DFT results

According to vdW-DF2, TiBr2 (P-3m1, trigonal) has a ΔEf of -1.16 eV atom⁻¹. Experimentally, it has a formation enthalpy of -95 kcal/mol (298 K).
According to LAK, chalcopyrite CuInS2 (I-42d, tetragonal) has a ΔEf of -0.74 eV atom⁻¹. When it is measured, the formation enthalpy is -222 kJ/mol (give or take 0.034, from 902 to 1,110 K, by Knudsen-cell mass spectrometry).
According to DFT-PBEsol, Cs3Sb2I9 (P-3m1, trigonal) has a ΔEf of -0.89 eV atom⁻¹.
At the PBE+D3 level, KEuGeS4 (P2_1, monoclinic) shows a ΔEf of -1.19 eV atom⁻¹.
At the rVV10 level, GdCd4O(BO3)3 (Cm, monoclinic) shows a ΔEf of -2.16 eV atom⁻¹.
At the revPBE level, K2PdSe10 (Pbam, orthorhombic) (remark: it relaxed far from the starting structure) shows a ΔEf of -0.38 eV atom⁻¹.
According to AM05, hexagonal TiB2 has a ΔEf of -1.13 eV atom⁻¹. When it is measured, the formation enthalpy is -298.9 kJ/mol, or -1.033 eV/atom (SHS calorimetry).
At the DFT-r2SCAN level, InPS4 (I-4) shows a ΔEf of -0.49 eV atom⁻¹.
At the RPBE level, LiSrBO3 (P2_1/c, monoclinic) shows a ΔEf of -2.51 eV atom⁻¹.
At the r2SCAN+D4 level, NaAlGe (P4/nmm, tetragonal) shows a ΔEf of -0.24 eV atom⁻¹.
According to vdW-DF2, CsInCl3 (I4/m, tetragonal) has a ΔEf of -1.74 eV atom⁻¹.
According to RPBE, V2AlC MAX phase has a ΔEf of -0.51 eV atom⁻¹. In experiments on V2AlC (P63/mmc), the formation enthalpy is -188.3 kJ/mol (298 K, from measured equilibrium temperature).
At the r2SCAN+D3 level, IrSn2 (Fm-3m, cubic) shows a ΔEf of -0.32 eV atom⁻¹.
At the vdW-DF3-opt2 level, AuCu3-type LuPd3 shows a ΔEf of -0.90 eV atom⁻¹.
At the r2SCAN0 level, MnNi (P4/mmm, tetragonal) shows a ΔEf of -0.48 eV atom⁻¹.
At the PET-OMat (a learned potential that was trained on PBE), at its own relaxed structure and not DFT's level, tiemannite (HgSe) shows a ΔEf of -0.19 eV atom⁻¹. Measurements on it find a formation enthalpy of -59.413 kJ/mol (sphalerite, 298 K).